Simulation summary

Q: What does PBE give for lead titanium oxide (P4/mbm, No. 127)?
A: The formation enthalpy is -2.30 eV atom⁻¹.
In experiments on PbTiO3 (distorted CaTiO3 type, P4mm), the formation enthalpy is -286.5 kcal/mol (298 K).

Q: What does r2SCAN+rVV10 give for zirconium(IV) selenide (Pca2_1, No. 29)?
A: The calculated min. direct gap is 1.085 eV.
Experiment gives ZrSe2 (P-3m1) a smallest direct gap of 1.61 eV.